lithium fluoride (LiF) by revPBE+D3 → average volume per atom 8.0 Å³ per atom; vs measured: volume = 8.17 Å³/atom (diffraction)